Computed values

Cs2KIrH6 (Fm-3m, cubic) by DFT (PBEsol) (remark: without LO-TO splitting) → top optical phonon 1999 cm⁻¹
Ca2PbBr6 (C2/m, monoclinic) by r²SCAN+D3(BJ) (remark: without LO-TO splitting) → top optical phonon 231 cm⁻¹
ScCoRhSi2 (I-4m2, tetragonal) by SevenNet-l3i5 (machine-learned potential) (remark: without LO-TO splitting) → top optical phonon 476 cm⁻¹
NiCu2 (I4/mmm), -0.8% uniaxial strain along [110] by PET-OMAD-S (machine-learned potential) (remark: without LO-TO splitting) → top optical phonon 254 cm⁻¹
TiOs2Si (Fm-3m) by r2SCAN meta-GGA (remark: without LO-TO splitting) → top optical phonon 308 cm⁻¹
wurtzite BP (P63mc), -3.6% uniaxial strain along [0001], other dimensions held by r2SCAN meta-GGA (remark: without LO-TO splitting) → top optical phonon 864 cm⁻¹ [lab value: unstrained BP (zinc blende, F-43m): highest zone-centre phonon = 794 cm⁻¹ (300 K, Raman scattering)]
Ga5NP4 (Imm2) by r2SCAN meta-GGA (remark: without LO-TO splitting) → top optical phonon 583 cm⁻¹
RbBe2F5 (C2, monoclinic), +2.25% shear, axes [001] and [010] by DFT (PBEsol) (remark: without LO-TO splitting) → top optical phonon 951 cm⁻¹
La4Co2Zn2BC (I4/mmm, tetragonal) by r2SCAN meta-GGA (remark: without LO-TO splitting) → top optical phonon 763 cm⁻¹
MoMn2Al (Fm-3m, cubic) by r2SCAN meta-GGA (remark: doubtful; without LO-TO splitting) → top optical phonon 317 cm⁻¹
ordered ZnS0.25Se0.75 (P3m1, trigonal), ε_biax = -1.5% in the (0001) plane, all other strains zero by DFT (PBEsol) (remark: without LO-TO splitting) → top optical phonon 324 cm⁻¹
BaAu2SnTe2Se2 (C2, monoclinic) by MACE-MPA-0 (machine-learned potential) (remark: without LO-TO splitting) → top optical phonon 193 cm⁻¹
HgGaAlS3Se (P1, triclinic) by DFT (PBEsol) (remark: without LO-TO splitting) → top optical phonon 435 cm⁻¹
AgCu2AsTe4 (I-42m, tetragonal) by DFT (PBEsol) (remark: without LO-TO splitting) → top optical phonon 193 cm⁻¹
Ga5P2As2Sb (R3m), +0.5% biaxial strain in the (10-10) plane by PET-OMAD-S (machine-learned potential) (remark: without LO-TO splitting) → top optical phonon 348 cm⁻¹
MgZn2In2Se6 (P1) by r2SCAN meta-GGA (remark: without LO-TO splitting) → top optical phonon 312 cm⁻¹
PdSbAs (Pmn21), +1.6% biaxial strain in the (001) plane by SevenNet-0 (machine-learned potential) (remark: doubtful: it relaxed to a cell whose proportions differ from the given one's by over 8%; without LO-TO splitting) → top optical phonon 183 cm⁻¹
ordered Cd0.75Zn0.25Se0.25Te0.75 (R3m, rhombohedral), ε_biax = -2.25% in the (10-10) plane, all other strains zero by Stillinger-Weber (force field) (remark: without LO-TO splitting) → top optical phonon 297 cm⁻¹
Sc2SiS (R-3m) by PET-OMAD-S (machine-learned potential) (remark: without LO-TO splitting) → top optical phonon 381 cm⁻¹
Pb2AlNbO6 (I4/m, tetragonal) by optPBE-vdW (remark: without LO-TO splitting) → top optical phonon 777 cm⁻¹
cubic rhenium trioxide, at a pressure of 6 GPa by DFT (PBEsol) (remark: without LO-TO splitting) → top optical phonon 759 cm⁻¹
germanium tetrafluoride (GeF4) (I-43m, cubic) by vdW-DF-cx (remark: without LO-TO splitting) → top optical phonon 703 cm⁻¹
Sc2RhNi (P4/mmm, tetragonal) by r2SCAN meta-GGA (remark: without LO-TO splitting) → top optical phonon 310 cm⁻¹
inverse perovskite Sc3InN, uniaxial strain ∥ [111]: -3% by DFT-LDA (remark: without LO-TO splitting) → top optical phonon 530 cm⁻¹
PbCdSnTe3 (Imm2, orthorhombic) by DFT (PBEsol) (remark: without LO-TO splitting) → top optical phonon 117 cm⁻¹
NaMoCl6 (R-3, rhombohedral) by PET-OMat-S (machine-learned potential) (remark: without LO-TO splitting) → top optical phonon 345 cm⁻¹
CaNi4O8 (R-3m, rhombohedral) by PET-OMat-S (machine-learned potential) (remark: without LO-TO splitting) → top optical phonon 618 cm⁻¹
PtSeTe (P-3m1), -0.75% uniaxial strain along [1-100] by r²SCAN+D3(BJ) (remark: without LO-TO splitting) → top optical phonon 210 cm⁻¹
Zr3C2 (P-3m1, trigonal), biaxially strained by +0.75% in the (11-20) plane by DFT (PBEsol) (remark: without LO-TO splitting) → top optical phonon 571 cm⁻¹
Ni3Sn (I4/mmm, tetragonal), biaxially strained by -3% in the (110) plane by r2SCAN meta-GGA (remark: without LO-TO splitting) → top optical phonon 271 cm⁻¹
NaRb2TlBr6 (R-3, rhombohedral), using the NaRb2TlCl6 cell parameters by DFT (PBEsol) (remark: without LO-TO splitting) → top optical phonon 251 cm⁻¹
ordered MgAl0.5Ga1.5O4 (R-3m, rhombohedral) by MACE-MPA-0 (machine-learned potential) (remark: without LO-TO splitting) → top optical phonon 674 cm⁻¹